First-principles data

Task: estimate the r2SCAN result for BaMgSn$_2$O$_6$ (barium magnesium tin oxide) (space group P4/mmm).
Answer: ρ$_{calc}$ 6.150 g/cc, mean nearest-neighbor separation 2.191 Å, length of lattice vector a 5.751 Å, cell parameter along the c axis 4.041 Å and mean Mg-site bond distance (CN = 12) 2.834 Å

Q: What does RPBE give for InScAlN$_3$ (indium scandium aluminum nitride) (space group P2$_1$)?
A: The m$_h$* (harmonic average over directions) is 1.820 m_0.

Q: What does PET-OMat-S (machine-learned potential) give for Co2OS (space group P-6m2) (at 5 GPa)?
A: The volume is 11.9 Å3/atom.

Q: What does PBEsol give for KLiSe (potassium lithium selenide) (space group P4/nmm) (+1.6% uniaxial strain parallel to [100]) (remark: without LO-TO splitting)?
A: The top zone-centre optical mode is 367 cm^-1.

Task: estimate the WC result for LiNi (space group Pm-3m) (on the lattice of LiAu).
Answer: net magnetization 0.13 Bohr magnetons per atom

Q: What does PBE give for FeO$_2$ (iron oxide) (space group Fd$\bar{3}$m)?
A: The ρ$_{calc}$ is 4.582 g/cc, the mean nearest-neighbor separation is 1.895 Å, the length of lattice vector a is 7.986 Å and the mean Fe-site bond distance (CN = 6) is 1.895 Å.

In experiments on LaP (Fm-3m), the volume is 27.34 Å³/atom (diffraction).
Q: What does PBEsol give for rock-salt LaP (space group Fm$\bar{3}$m)?
A: The volume is 26.6 Å3/atom.

Q: What does LAK give for Hf6FeTeS (space group P-6) (remark: doubtful: it includes the strain energy of another functional's geometry)?
A: The E$_{form}$ is -0.33 eV atom⁻¹.

Q: What does AM05 give for Li2SbNbO6 (space group Amm2)?
A: The computed bandgap is 1.17 eV.

Task: estimate the PBEsol result for CuBiNF (space group P3m1).
Answer: volume 16.7 Å3/atom

Q: What does PBEsol give for Ge$_3$Si$_3$N$_8$ (space group C2) (remark: doubtful)?
A: The m$_h$* (harmonic average over directions) is 1.350 m_0.

Experiment gives unstrained KTa0.5Nb0.5O3 (alloy) a band gap of 3.6 eV.
Q: What does HSE06@PBE give for K2TaNbO6 (space group P4/mmm) (+2% biaxial strain in the (001) plane)?
A: The computed bandgap is 3.38 eV.